Computed values

formula, space group, case, measured, method, remark, result
rhombohedral Ba2La3As4, No. 166, compare: mixture, -, DFT (LDA), -, LDA equilibrium volume 33.74 A^3/atom; LDA formation energy -1.307 eV per atom
hexagonal Tm2In, No. 194, compare: mixture, volume = 26.58 Å³/atom (diffraction), DFT (LDA), 4f levels left out, LDA equilibrium volume 24.70 A^3/atom; LDA formation energy -0.403 eV per atom
tetragonal TlCuS, No. 129, compare: structure, "formation enthalpy = -88.31 kJ/mol (298 K, EMF of cells with a Cu+ solid electrolyte)", DFT (LDA), -, LDA equilibrium volume 19.13 A^3/atom; LDA formation energy -0.258 eV per atom
γ-MnO2, No. 12, compare: elements, "volume = 9.73 Å³/atom (diffraction); MnO2 (pyrolusite, P42/mnm): formation enthalpy = -520.03 kJ/mol (298 K)", DFT (LDA), -, LDA equilibrium volume 9.11 A^3/atom; LDA formation energy -1.923 eV per atom; maximum atomic moment m_max within the LDA 2.15 μB
orthorhombic Y2InAs, No. 63, compare: mixture, -, DFT (LDA), -, LDA equilibrium volume 24.76 A^3/atom; LDA formation energy -1.068 eV per atom
L12 ZrPt3, No. 221, compare: structure, volume = 15.88 Å³/atom (diffraction); ZrPt3 (P63/mmc): formation enthalpy = -552 kJ/mol (298 K), DFT (LDA), -, LDA equilibrium volume 15.66 A^3/atom; LDA formation energy -1.074 eV per atom
Ba3CeNiO6, R-3c, compare: mixture, -, DFT (LDA), -, LDA equilibrium volume 15.27 A^3/atom; LDA formation energy -2.790 eV per atom; maximum atomic moment m_max within the LDA 1.41 μB
CsCl-type MgPd, -, compare: elements, volume = 15.19 Å³/atom (diffraction), DFT (LDA), -, LDA equilibrium volume 14.94 A^3/atom; LDA formation energy -0.732 eV per atom